Computed values

1. CaAuZn intermetallic (space group Pnma): AM05 (remark: doubtful: it includes the strain energy of another functional's geometry) formation energy -0.52 eV/atom
2. La₂PtAuGa₄Al₈ (space group I4/mmm): hybrid DFT (HSE06) formation energy -0.68 eV/atom
3. La3TiO4Cl5 (space group Pnma), -1% biaxial strain in the (100) plane: hybrid DFT (HSE06) lattice constant a 17.04 Å, lattice constant b 4.015 Å, lattice constant c 14.61 Å, density 4.690 g/cm³, mean distance to the nearest neighbour 2.416 Å, shortest distance from La to its first shell of neighbours 2.253 Å; vs measured: La3TiO4Cl5 (Pnma): a = 16.76, b = 4.099, c = 14.634 Å (single crystal, single-crystal structure determination, on the paper's own axes)
4. ferroelectric lithium tantalate, +2% strain applied along the [11̄00] axis: PET-OMAD-S (machine-learned potential) volume 10.6 Å³/atom; vs measured: unstrained LiTaO3 (R3c): volume = 10.57 Å³/atom (293 K, diffraction)
5. FeInSi2 (space group Cmcm): SevenNet-0 (machine-learned potential) (remark: doubtful: it relaxed to a cell whose proportions differ from the given one's by over 8%; without LO-TO splitting) highest zone-center phonon frequency 387 cm-1
6. BeTiIrAl intermetallic (space group F4̄3m): PET-OMat-S (machine-learned potential) shear modulus (Hill average) 68.20 GPa, Young's modulus (Hill average) 181.3 GPa, elastic constant C11 214.7 GPa, elastic constant C12 158.1 GPa, elastic constant C44 121.2 GPa, Poisson's ratio (Hill average) 0.329
7. La₄PdO₈ (lanthanum palladium oxide) (space group Cmmm): DFT-PBEsol volume 14.0 Å³/atom
8. Pt₂In₃ intermetallic (space group P3̄m1): hybrid DFT (HSE06) formation energy -0.66 eV/atom